## Mg2SnGeO6 [R3, #146]
GGA-PBEsol results
computed Eg^dir: 3.314 eV

## CuTe2Br, nanosheet
PBE+D3(BJ) results
computed Eg^dir: 1.170 eV

## H2YGaO4 [Pm, #6], (001) in-plane biaxial strain of -2%
HSEsol results
computed Eg^dir: 5.022 eV

## Cu2PbO2 [C2/c]
r²SCAN results
computed Eg^dir: 0.907 eV
experimental value: band gap = 1.7 eV (powder, optical measurement)